r2SCAN predicts that Zn2SiO4 phase III has a volumetric mass density of 4.26 g cm⁻³, an energy relative to the most stable decomposition products of 14 meV per atom and an E_coh of 4.93 eV/atom. Measurements on Zn2SiO4 (willemite, R-3) find a density of 3.9 g/cm³.
r2SCAN gives Sr2P2S6 (P21/c) a V/N of 24 Å³ per atom.
r2SCAN predicts that alpha-CdUO4 has a V/N of 13 Å³ per atom. Experimentally, CdUO4 (Cmmm) has a volume of 14.09 Å³/atom (diffraction).
r2SCAN gives SrGa2O4 (P2_1/c) a volumetric mass density of 4.81 g cm⁻³, an energy relative to the most stable decomposition products of -17 meV per atom and an E_coh of 5.15 eV/atom.